Crystal  Symmetry  Case  Functional  Remark  Calculated band-gap energy [eV]  experiment
BaAl₂HfO₆  No. 44  -  SCAN  -  4.33  -
CdBrI  -  free-standing 2D crystal  revPBE  -  2.76  -
MnCoSn₂  No. 225  (111)-plane biaxial strain: -0.8%  DFT (PBEsol)  not the ground state  0.00  -
CdO  No. 216  -  optB88-vdW+U  -  0.00  CdO (Fm-3m): optical gap 2.5 eV
CoNi₂Si₆  No. 164  (0001)-plane biaxial strain: +1%  DFT (PBE)  -  0.00  -
α-SnS  No. 62  -  GW (G0W0 from PBE)  doubtful  1.03  band gap 1.08 eV (orthorhombic, single crystal, 300 K, indirect, optical absorption)
alpha-PbO2-type SnO2  Pbcn  -  AM05  -  0.74  SnO2 (Pbcn): band gap 3.74 eV (film, optical transmission)
InGaSe2  P-6m2  -  r²SCAN+D3(BJ)-ATM  -  1.04  -
WTeO₆  No. 225  -  PBE0@PBE  -  4.22  -
L12 ZnPt3  Pm-3m  -  r2SCAN meta-GGA  -  0.00  -
CoPdGe2  Pmn21  +1.5% uniaxial strain along [100]  rSCAN  -  0.00  -
Cs2SiF6  Fm-3m  -  HSE06@PBE  -  9.47  -